r²SCAN gives SrIrSn [#12] a plasma frequency of 2.88 eV, a rms Fermi velocity of 4.99 ×10⁵ m/s, a resistivity times mean free path of 30.9 ×10⁻¹⁶ Ω m², a lowest plasma frequency of 1.17 eV, a highest plasma frequency of 4.47 eV and a resistivity times mean free path along best axis of 13.5 ×10⁻¹⁶ Ω m². r²SCAN gives Ca2MnPt4Ga3 [#115] a plasma frequency of 2.70 eV, a rms Fermi velocity of 3.84 ×10⁵ m/s, a resistivity times mean free path of 27.7 ×10⁻¹⁶ Ω m², a lowest plasma frequency of 2.37 eV, a highest plasma frequency of 2.86 eV and a resistivity times mean free path along best axis of 24.9 ×10⁻¹⁶ Ω m². r²SCAN predicts that Pd8CuAg2 [#12] has a plasma frequency of 4.41 eV, a rms Fermi velocity of 3.51 ×10⁵ m/s, a resistivity times mean free path of 11.7 ×10⁻¹⁶ Ω m², a lowest plasma frequency of 4.10 eV, a highest plasma frequency of 4.68 eV and a resistivity times mean free path along best axis of 9.59 ×10⁻¹⁶ Ω m². r²SCAN gives Sc2RhGeSi [#12] a plasma frequency of 2.56 eV, a rms Fermi velocity of 3.00 ×10⁵ m/s, a resistivity times mean free path of 23.9 ×10⁻¹⁶ Ω m², a lowest plasma frequency of 2.13 eV, a highest plasma frequency of 2.78 eV and a resistivity times mean free path along best axis of 20.3 ×10⁻¹⁶ Ω m². r²SCAN gives CrNi2Cu [P4/mmm] a plasma frequency of 3.14 eV, a rms Fermi velocity of 2.74 ×10⁵ m/s, a resistivity times mean free path of 15.8 ×10⁻¹⁶ Ω m², a lowest plasma frequency of 2.77 eV, a highest plasma frequency of 3.32 eV and a resistivity times mean free path along best axis of 13.8 ×10⁻¹⁶ Ω m². r²SCAN gives Hf2Ta2Rh [#139] a plasma frequency of 4.71 eV, a rms Fermi velocity of 4.02 ×10⁵ m/s, a resistivity times mean free path of 9.55 ×10⁻¹⁶ Ω m², a lowest plasma frequency of 2.83 eV, a highest plasma frequency of 5.40 eV and a resistivity times mean free path along best axis of 7.35 ×10⁻¹⁶ Ω m². r²SCAN gives Co3Sn5Ge [#12] a plasma frequency of 3.06 eV, a rms Fermi velocity of 5.23 ×10⁵ m/s, a resistivity times mean free path of 35.7 ×10⁻¹⁶ Ω m², a lowest plasma frequency of 2.81 eV, a highest plasma frequency of 3.41 eV and a resistivity times mean free path along best axis of 29.0 ×10⁻¹⁶ Ω m². r²SCAN+rVV10 gives RbAg2HfBr8 [#2] a plasma frequency of 1.18 eV, a rms Fermi velocity of 2.98 ×10⁵ m/s, a resistivity times mean free path of 106 ×10⁻¹⁶ Ω m², a lowest plasma frequency of 0.10 eV, a highest plasma frequency of 2.02 eV and a resistivity times mean free path along best axis of 36.4 ×10⁻¹⁶ Ω m². r²SCAN predicts that Zr3InN [#47] has a plasma frequency of 3.34 eV, a rms Fermi velocity of 3.47 ×10⁵ m/s, a resistivity times mean free path of 16.6 ×10⁻¹⁶ Ω m², a lowest plasma frequency of 2.60 eV, a highest plasma frequency of 4.38 eV and a resistivity times mean free path along best axis of 10.9 ×10⁻¹⁶ Ω m². r²SCAN+rVV10 predicts that YbCmTe3 [#63] has a plasma frequency of 1.50 eV, a rms Fermi velocity of 1.62 ×10⁵ m/s, a resistivity times mean free path of 54.0 ×10⁻¹⁶ Ω m², a lowest plasma frequency of 1.40 eV, a highest plasma frequency of 1.64 eV and a resistivity times mean free path along best axis of 40.0 ×10⁻¹⁶ Ω m². r²SCAN+rVV10 predicts that TaSe2 [#166] has a plasma frequency of 4.35 eV, a rms Fermi velocity of 5.45 ×10⁵ m/s, a resistivity times mean free path of 15.0 ×10⁻¹⁶ Ω m², a lowest plasma frequency of 1.73 eV, a highest plasma frequency of 5.18 eV and a resistivity times mean free path along best axis of 10.9 ×10⁻¹⁶ Ω m². Measurements on TaSe2 (P63/mmc) find a plasma energy of 0.746 eV (single crystal, along c, polarised reflectivity). r²SCAN predicts that TaV2W3Mo6 [Cmmm] has a plasma frequency of 6.33 eV, a rms Fermi velocity of 7.54 ×10⁵ m/s, a resistivity times mean free path of 10.0 ×10⁻¹⁶ Ω m², a lowest plasma frequency of 5.96 eV, a highest plasma frequency of 6.56 eV and a resistivity times mean free path along best axis of 9.11 ×10⁻¹⁶ Ω m². r²SCAN predicts that NbNiCu [#191] has a plasma frequency of 5.12 eV, a rms Fermi velocity of 4.11 ×10⁵ m/s, a resistivity times mean free path of 8.44 ×10⁻¹⁶ Ω m², a lowest plasma frequency of 4.86 eV, a highest plasma frequency of 5.62 eV and a resistivity times mean free path along best axis of 7.90 ×10⁻¹⁶ Ω m². r²SCAN predicts that Ca3NiAu [C2/m] has a plasma frequency of 2.77 eV, a rms Fermi velocity of 3.39 ×10⁵ m/s, a resistivity times mean free path of 24.4 ×10⁻¹⁶ Ω m², a lowest plasma frequency of 2.66 eV, a highest plasma frequency of 2.85 eV and a resistivity times mean free path along best axis of 20.3 ×10⁻¹⁶ Ω m². r²SCAN predicts that CrCo14Ni [#123] has a plasma frequency of 4.69 eV, a rms Fermi velocity of 3.72 ×10⁵ m/s, a resistivity times mean free path of 9.67 ×10⁻¹⁶ Ω m², a lowest plasma frequency of 4.46 eV, a highest plasma frequency of 4.80 eV and a resistivity times mean free path along best axis of 9.39 ×10⁻¹⁶ Ω m². r²SCAN predicts that Sc2IrCuIn4 [Amm2] has a plasma frequency of 3.48 eV, a rms Fermi velocity of 4.86 ×10⁵ m/s, a resistivity times mean free path of 21.2 ×10⁻¹⁶ Ω m², a lowest plasma frequency of 2.70 eV, a highest plasma frequency of 4.32 eV and a resistivity times mean free path along best axis of 14.1 ×10⁻¹⁶ Ω m². r²SCAN gives MgPt3In2 [#10] a plasma frequency of 6.25 eV, a rms Fermi velocity of 9.88 ×10⁵ m/s, a resistivity times mean free path of 13.1 ×10⁻¹⁶ Ω m², a lowest plasma frequency of 4.87 eV, a highest plasma frequency of 7.21 eV and a resistivity times mean free path along best axis of 9.77 ×10⁻¹⁶ Ω m². r²SCAN+U gives BaCo2SbF8 [#2] a plasma frequency of 0.49 eV, a rms Fermi velocity of 0.42 ×10⁵ m/s, a resistivity times mean free path of 91.3 ×10⁻¹⁶ Ω m², a lowest plasma frequency of 0.12 eV, a highest plasma frequency of 0.75 eV and a resistivity times mean free path along best axis of 40.1 ×10⁻¹⁶ Ω m². r²SCAN gives Ni3RhAl4 [#123] a plasma frequency of 5.59 eV, a rms Fermi velocity of 6.69 ×10⁵ m/s, a resistivity times mean free path of 10.9 ×10⁻¹⁶ Ω m², a lowest plasma frequency of 4.79 eV, a highest plasma frequency of 5.95 eV and a resistivity times mean free path along best axis of 9.60 ×10⁻¹⁶ Ω m². r²SCAN gives Ba4Au9In13 [#187] a plasma frequency of 3.57 eV, a rms Fermi velocity of 5.57 ×10⁵ m/s, a resistivity times mean free path of 22.5 ×10⁻¹⁶ Ω m², a lowest plasma frequency of 2.76 eV, a highest plasma frequency of 4.79 eV and a resistivity times mean free path along best axis of 12.5 ×10⁻¹⁶ Ω m². r²SCAN predicts that LaNiRhSnAs [#129] has a plasma frequency of 3.32 eV, a rms Fermi velocity of 3.25 ×10⁵ m/s, a resistivity times mean free path of 17.0 ×10⁻¹⁶ Ω m², a lowest plasma frequency of 2.57 eV, a highest plasma frequency of 3.64 eV and a resistivity times mean free path along best axis of 14.6 ×10⁻¹⁶ Ω m². r²SCAN gives Zr2MnRh [#225] a plasma frequency of 5.34 eV, a rms Fermi velocity of 4.22 ×10⁵ m/s, a resistivity times mean free path of 8.28 ×10⁻¹⁶ Ω m² and a spin polarisation of current of 26 %. r²SCAN predicts that Au5In4Ge [P1] has a plasma frequency of 5.16 eV, a rms Fermi velocity of 8.11 ×10⁵ m/s, a resistivity times mean free path of 15.9 ×10⁻¹⁶ Ω m², a lowest plasma frequency of 4.53 eV, a highest plasma frequency of 5.80 eV and a resistivity times mean free path along best axis of 13.2 ×10⁻¹⁶ Ω m². r²SCAN+rVV10 gives AgCu2TeSe4 [#121] a plasma frequency of 2.01 eV, a rms Fermi velocity of 2.33 ×10⁵ m/s, a resistivity times mean free path of 32.8 ×10⁻¹⁶ Ω m², a lowest plasma frequency of 1.95 eV, a highest plasma frequency of 2.13 eV and a resistivity times mean free path along best axis of 32.7 ×10⁻¹⁶ Ω m². r²SCAN predicts that Ca2Rh3PdGa4 [#115] has a plasma frequency of 4.11 eV, a rms Fermi velocity of 5.60 ×10⁵ m/s, a resistivity times mean free path of 17.1 ×10⁻¹⁶ Ω m², a lowest plasma frequency of 3.34 eV, a highest plasma frequency of 4.45 eV and a resistivity times mean free path along best axis of 14.7 ×10⁻¹⁶ Ω m². r²SCAN+rVV10 predicts that Ta2CTeS [P3m1] has a plasma frequency of 2.17 eV, a rms Fermi velocity of 3.80 ×10⁵ m/s, a resistivity times mean free path of 44.0 ×10⁻¹⁶ Ω m², a lowest plasma frequency of 0.61 eV, a highest plasma frequency of 2.62 eV and a resistivity times mean free path along best axis of 30.4 ×10⁻¹⁶ Ω m². r²SCAN+rVV10 gives Ba2Pt3AuSb4 [P-4m2] a plasma frequency of 4.00 eV, a rms Fermi velocity of 5.27 ×10⁵ m/s, a resistivity times mean free path of 18.9 ×10⁻¹⁶ Ω m², a lowest plasma frequency of 2.49 eV, a highest plasma frequency of 4.58 eV and a resistivity times mean free path along best axis of 14.8 ×10⁻¹⁶ Ω m². r²SCAN gives Cu3Al [#139] a plasma frequency of 8.70 eV, a rms Fermi velocity of 10.6 ×10⁵ m/s, a resistivity times mean free path of 7.22 ×10⁻¹⁶ Ω m², a lowest plasma frequency of 8.28 eV, a highest plasma frequency of 8.91 eV and a resistivity times mean free path along best axis of 7.16 ×10⁻¹⁶ Ω m². r²SCAN gives Nb5Si4 [#193] a plasma frequency of 3.16 eV, a rms Fermi velocity of 3.70 ×10⁵ m/s, a resistivity times mean free path of 19.3 ×10⁻¹⁶ Ω m², a lowest plasma frequency of 2.95 eV, a highest plasma frequency of 3.54 eV and a resistivity times mean free path along best axis of 16.1 ×10⁻¹⁶ Ω m². r²SCAN predicts that MgAu2Zn2 [#139] has a plasma frequency of 6.92 eV, a rms Fermi velocity of 10.9 ×10⁵ m/s, a resistivity times mean free path of 11.6 ×10⁻¹⁶ Ω m², a lowest plasma frequency of 6.71 eV, a highest plasma frequency of 7.32 eV and a resistivity times mean free path along best axis of 9.76 ×10⁻¹⁶ Ω m². r²SCAN gives TaNb2Sn [P4/mmm] a plasma frequency of 3.90 eV, a rms Fermi velocity of 3.94 ×10⁵ m/s, a resistivity times mean free path of 13.7 ×10⁻¹⁶ Ω m², a lowest plasma frequency of 3.31 eV, a highest plasma frequency of 4.16 eV and a resistivity times mean free path along best axis of 12.4 ×10⁻¹⁶ Ω m². r²SCAN gives Sc2Pd3In2 [#166] a plasma frequency of 3.21 eV, a rms Fermi velocity of 4.76 ×10⁵ m/s, a resistivity times mean free path of 25.3 ×10⁻¹⁶ Ω m², a lowest plasma frequency of 2.80 eV, a highest plasma frequency of 3.89 eV and a resistivity times mean free path along best axis of 18.8 ×10⁻¹⁶ Ω m².